crystal  symmetry  theory  volume [Å³/atom]  experiment
orthorhombic Ag1 Pd1 Sr1  Imma  GAM  24.5  -
NaAlSe2  I-42d  PBEsol  25.8  NaAlSe2 (C2/c): volume 24.88 Å³/atom (diffraction)
monoclinic Fe1 Ni4 Pd1  C2/m  PBEsol  11.3  -
monoclinic Al2 As2 Ga1 In1 P2  Cm  PBEsol  22.7  -
orthorhombic N1 Ti2 Zn1  Cmcm  PET-OMat-S (machine-learned potential)  12.8  -
monoclinic indium niobate  -  MS2  12.1  volume 11.96 Å³/atom (diffraction)
Mg3Ta2TiOs6  Cmmm  PET-MAD-S 1.6 (machine-learned potential)  15.3  -
monoclinic Al2 Mo1 Nb1 W12  C2/m  r2SCAN  15.8  -
rhombohedral Au3 Cu1  R$\bar{3}$m  PBEsol  15.8  Au3 Cu1 (Pm-3m): volume 17.07 Å³/atom (diffraction)
tetragonal Fe2 Pd1 Pt1  P4/mmm  PBEsol  13.3  -
orthorhombic In1 Ni2 Te1  Pbcm  PBEsol  17.0  -
trigonal Al3 Cu1 Rh1  P3m1  SOGGA11  15.6  -
LiNbO3-type zinc metastannate  R3c  B1WC  11.1  -
Pt2Pd3Cu  P4/mmm  r2SCAN  14.5  -
tetragonal Cu1 Fe2 Ni3  P4/mmm  PBEsol  10.8  -
orthorhombic Gd1 Ir2 Ti2  Fmmm  HSE06  19.2  -
triclinic Br5 Cl3 Ni4  P1  rVV10  23.0  -
tetragonal Ga3 In2 P5  I$\bar{4}$m2  r2SCAN  22.4  -
orthorhombic Bi2 S5 Te1 Y8  Immm  PBEsol  23.9  -
orthorhombic Cd1 Cs1 Pb1 Rb1  Ama2  HSE06  46.7  -
orthorhombic Ca1 Sn1 Sr1  Pnma  r2SCAN  35.1  volume 35.12 Å³/atom (diffraction)
monoclinic Ge3 Ni2 Pd2 Ru4 Si5  Cm  PET-OMat-S (machine-learned potential)  14.2  -
trigonal Ge1 Mg4 O8 Si1  P3m1  r²SCAN-L  10.6  -
tetragonal Co1 Rh2 Ru1  P4/mmm  PBEsol  12.8  -
monoclinic Ni1 Pd1 Pt2 Zr4  Pm  SevenNet-l3i5 (machine-learned potential)  18.8  -
Rb2InBiI6  R3  HSE06  49.6  -
orthorhombic Al3 Cu2  Fmmm  OFR2  13.7  -
orthorhombic Ge1 Ni5  Cmme  PBEsol  10.7  -
tetragonal Ge4 Ni3 Tl1 Y2  P$\bar{4}$m2  HSE06  17.3  -
cubic Ba1 Ni1 Sb1  P2$_{1}$3  r2SCAN  27.5  -
Ti4CuAl3  R3m  r2SCAN  16.0  -
monoclinic strontium orthovanadate  C2  PBEsol  13.8  Sr3V2O8 (R-3m): volume 14.10 Å³/atom (diffraction)